DFT results

| crystal | symmetry | system | functional | remark | result | experiment |
|---|---|---|---|---|---|---|
| ScInN2 | R-3m, no. 166 | neutral In monovacancy, 28-atom cell | WC | doubtful | net spin magnetization integrated over the cell 0.271 Bohr magnetons; maximum spin magnetic moment on a single atom 0.039 Bohr magnetons | - |
| (010)-oriented monoclinic ZrO2 surface | P2_1/c, no. 14 | 7.8 Å film | HSE06@PBE | - | conduction band minimum below the vacuum level 1.32 eV | ZrO2 (phase not stated): electron affinity 2.4 eV |
| rhombohedral BiI3 | - | 2D form, 1 layer | HSE06@PBE | doubtful: the k-points may have missed a band edge, or a crossing of bands | IP 6.96 eV | BiI3 (R-3): ionisation energy 6 eV (film, ultraviolet photoelectron spectroscopy) |
| Bi4Sb4S6TeSe5 | Pm, no. 6 | - | HSE06+D3(BJ) | - | calculated E_gap 0.55 eV | - |
| VSn3S8 | P-3m1, no. 164 | - | LDA | - | calculated E_gap 0.00 eV | - |
| ScCdInO4 | R3m | - | r2SCAN | - | V/N 13.7 Å3/atom | - |
| NbP | Fdd2, no. 43 | - | PET-OMat-S (machine-learned potential) | - | V/N 16.2 Å3/atom | - |
| Mg2CdZnS2O2 | Pm, no. 6 | N on the O site (next to 2 Mg), 25% N | PBEsol | - | net spin magnetization integrated over the cell 0.960 Bohr magnetons; maximum spin magnetic moment on a single atom 0.396 Bohr magnetons | - |
| (010)-oriented BaSe2 surface | C2/c, no. 15 | 7.2 Å film | HSE06@PBE | - | calculated E_gap 1.61 eV | - |
| Ti3Se4Te2 | P-3m1, no. 164 | neutral Ti monovacancy (next to 6 Te), 36-atom cell, from the pure elements | r2SCAN+D3(BJ)-ATM | doubtful: it includes the strain energy of another functional's geometry | E_form 3.69 eV | - |
| In3Al3N4P2 | P3m1 | neutral In vacancy (site 2 of 3), 36-atom cell, from the pure elements | PBE | - | E_form -0.56 eV | - |
| (100)-oriented Ga2AlSb3 surface | Imm2, no. 44 | 8.8 Å film | LDA | - | calculated E_gap 0.73 eV | - |